Task: estimate the r2SCAN+rVV10 result for FeNi$_{2}$ [Cmcm].
Answer: magnetic moment 1.47 μB per atom
As measured, FeNi2 (alloy, Fm-3m) has a saturation moment per atom of 1.444 μB (2 K, SQUID).

Q: What does BEEF-vdW give for the (100) surface of Ti2Co [I4/mmm] (11.8 Å film)?
A: The magnetic moment is 0.20 μB per atom.